Within PET-OMat-S (machine-learned potential), Pt2CoMo3Si3 (space group P3m1, no. 156) is found to have a lowest optical phonon at the zone centre (negative if imaginary) of 48.24 cm⁻¹.

Within DFT (PBE), Fe4CoPtNi4 (space group Pm) is found to have a lattice constant a of 4.401 Å, a lattice constant b of 2.579 Å, a lattice constant c of 10.52 Å, a density of 9.992 g/cm³, a mean distance to the nearest neighbour of 2.516 Å and a β of the conventional cell of 97.67 °.

Hf2InSc2N5 (space group R-3m, no. 166) (at 6 GPa) was studied in DFT (r2SCAN) (remark: doubtful: the gap is so narrow that the bands may be crossed or inverted), where its calculated band gap equals 0.11 eV.

hcp Cd (space group P63/mmc) was studied in DFT (PBEsol), where its volume equals 21.1 Å³/atom. When it is measured, the volume is 21.59 Å³/atom (diffraction).

V3Nb3As2 (space group R32, no. 155) was studied in SevenNet-l3i5 (machine-learned potential), where its volume equals 15.4 Å³/atom.

Within PET-MAD-S 1.6 (machine-learned potential), TiNa2Cl6 (space group Fm-3m, no. 225) is found to have a formation energy of -1.88 eV/atom.

Zn3O2S (space group Imm2, no. 44) was studied in DFT (PBE) (remark: doubtful), where its hole mass (harmonic mean over directions) equals 0.299 m_e.

Be12Pt (space group I4/mmm) was studied in PET-OMat-S (machine-learned potential), where its bulk modulus equals 132 GPa.

Li9P2N (space group R-3m) (+3% biaxial strain in the (10-10) plane) was studied in optB86b-vdW, where its calculated smallest direct gap equals 1.291 eV.

Within GW (G₀W₀@PBEsol), vacancy-ordered double perovskite TiCs2Cl6 (at 1.5 GPa) is found to have a calculated smallest direct gap of 4.778 eV.

Zr2SrPbO6 (space group P4/mmm, no. 123) was studied in HSE06@PBE, where its calculated band gap equals 4.47 eV.

ordered Pb3P0.5As1.5 (space group R-3m, no. 166) was studied in DFT (LDA), where its volume equals 30.7 Å³/atom.

Within GLLB-SC, Ge2SnMgO4 (space group P4mm) (at 6 GPa) is found to have a calculated smallest direct gap of 3.220 eV.

trigonal Se (space group P3221) was studied in RPBE, where its calculated smallest direct gap equals 1.210 eV. In experiments on it, the smallest direct gap is 1.95 eV (at an unstated temperature).

Within revPBE, CsH2SbO4 (space group P21, no. 4) (-2.25% biaxial strain in the (001) plane, other dimensions held) (remark: doubtful) is found to have a hole mass (harmonic mean over directions) of 8.551 m_e.

TiSnPb2O6 (space group P4mm, no. 99) was studied in DFT (r2SCAN), where its electron effective mass equals 0.53 m_e.